DFT results

At the GGA-PBE level, Mn$_{2}$Co$_{2}$N (space group Cmmm, #65) (ε_[100] = +0.5%, uniaxial) shows a unit-cell parameter a of 5.765 Å, a b-axis length of 6.472 Å, a cell length c of 2.810 Å, a mass density of 7.657 g/cm³, a ⟨d$_{NN}$⟩ of 1.914 Å and a shortest N nearest-neighbour distance of 1.880 Å. At the GGA-PBE level, GaAl5PAs5 (space group P3m1) (-1.5% biaxial strain in the (0001) plane) shows a unit-cell parameter a of 3.686 Å, a cell length c of 18.45 Å, a mass density of 4.668 g/cm³, a ⟨d$_{NN}$⟩ of 2.610 Å, a shortest P nearest-neighbour distance of 2.560 Å and a maximum first-shell P–neighbour separation r$_{max}$ of 2.567 Å. According to GGA-PBEsol, Ru$_{4}$RhCoAl$_{6}$ (space group P4mm, #99) (+0.75% (001) biaxial strain) has a unit-cell parameter a of 4.216 Å, a cell length c of 8.821 Å, a mass density of 7.710 g/cm³, a ⟨d$_{NN}$⟩ of 2.562 Å, a shortest Rh nearest-neighbour distance of 2.581 Å and a maximum first-shell Rh–neighbour separation r$_{max}$ of 2.587 Å. At the GGA-PBE level, MnRuAs (space group P-62m, #189) (-1% (0001) biaxial strain) shows a unit-cell parameter a of 6.456 Å, a cell length c of 3.656 Å, a mass density of 8.718 g/cm³, a ⟨d$_{NN}$⟩ of 2.503 Å, a shortest Ru nearest-neighbour distance of 2.436 Å and a maximum first-shell Ru–neighbour separation r$_{max}$ of 2.469 Å. Experiment gives unstrained MnRuAs (P-62m) a = 6.518, c = 3.619 Å. At the PBE+D3(BJ) level, CdGeO$_{2}$Br$_{2}$ (space group Pmm2, #25) shows a unit-cell parameter a of 3.423 Å, a b-axis length of 3.684 Å, a cell length c of 9.036 Å, a mass density of 5.492 g/cm³, a ⟨d$_{NN}$⟩ of 2.191 Å and a shortest Cd nearest-neighbour distance of 2.212 Å. At the GGA-PBEsol level, Zn$_{3}$Al$_{2}$Ge$_{3}$N$_{8}$ (space group Cmm2, #35) (+2.25% (001) biaxial strain) shows a unit-cell parameter a of 6.510 Å, a b-axis length of 6.514 Å, a cell length c of 8.634 Å, a mass density of 5.261 g/cm³, a ⟨d$_{NN}$⟩ of 1.870 Å and a shortest Al nearest-neighbour distance of 1.805 Å. According to GGA-PBE, ScGaN$_{2}$ (space group P4/mmm, #123) (external pressure of 3 GPa) has a unit-cell parameter a of 3.102 Å, a cell length c of 4.420 Å, a mass density of 5.570 g/cm³, a ⟨d$_{NN}$⟩ of 2.194 Å, a shortest Ga nearest-neighbour distance of 2.194 Å and a maximum first-shell Ga–neighbour separation r$_{max}$ of 2.210 Å. According to DFT-LDA, fcc Co has a unit-cell parameter a of 3.421 Å, a mass density of 9.775 g/cm³ and a ⟨d$_{NN}$⟩ of 2.419 Å. In the lab, it shows a = 3.55 Å (fcc, 298 K) and a density of 8.8 g/cm³ (fcc, 298 K). At the GGA-PBE level, cubic SrTiO3 (space group Pm-3m) (+1.5% uniaxial strain along [111]) shows a unit-cell parameter a of 3.952 Å, a mass density of 4.937 g/cm³, a ⟨d$_{NN}$⟩ of 2.136 Å, a shortest O nearest-neighbour distance of 1.976 Å, a maximum first-shell O–neighbour separation r$_{max}$ of 1.976 Å and an average lateral strain of -0.344 %. Experiment gives unstrained SrTiO3 (cubic perovskite, Pm-3m) a density of 5.116 g/cm³ (X-ray density). Experiment gives unstrained SrTiO3 (perovskite, Pm-3m) a = 3.905 Å (298 K). According to GGA-PBE, CoCu (space group R-3m, #166) (external pressure of 12 GPa) has a unit-cell parameter a of 2.451 Å, a cell length c of 12.40 Å, a mass density of 9.459 g/cm³, a ⟨d$_{NN}$⟩ of 2.451 Å and a mean Cu-site bond distance (CN = 12) of 2.478 Å. According to r²SCAN, Ti$_{2}$HfMoC$_{4}$ (space group C2/m, #12) (ε_[010] = +2.4%, uniaxial) has a unit-cell parameter a of 10.28 Å, a b-axis length of 3.197 Å, a cell length c of 5.380 Å, a mass density of 7.981 g/cm³, a ⟨d$_{NN}$⟩ of 2.174 Å and a shortest Hf nearest-neighbour distance of 2.239 Å. According to r²SCAN+D3(BJ), NbW$_{2}$MoSe$_{8}$ (space group Pmm2, #25) has a unit-cell parameter a of 3.342 Å, a b-axis length of 12.92 Å, a cell length c of 5.787 Å, a mass density of 7.895 g/cm³, a ⟨d$_{NN}$⟩ of 2.535 Å and a shortest W nearest-neighbour distance of 2.522 Å.